First-principles data

Compound  Symmetry  Case  experimental value  Theory  Result
MgZnS2  P-4m2, #115  H interstitial (H_i)  -  r2SCAN, against HSE06's band edges  donor ionisation energy (E_C − E_D) 1.46 eV; ionisation energy of the defect's deepest level with respect to the closer band edge 1.46 eV; acceptor transition level relative to the valence band maximum 2.35 eV; defect formation energy of interstitial hydrogen in the +1 charge state for E_F at the top of the valence band -0.10 eV
MnGa2S4  I-4  -  band gap 3.47 eV (single crystal, in the basal plane, spectroscopic ellipsometry)  HSE  theoretical band gap 3.58 eV
CuAlTe2  I-42d  -  -  r2SCAN+rVV10  electron effective mass 0.42 m_0
Li2InBi  Fm-3m  (100) surface  -  r2SCAN+rVV10  valence band maximum below the vacuum level 3.18 eV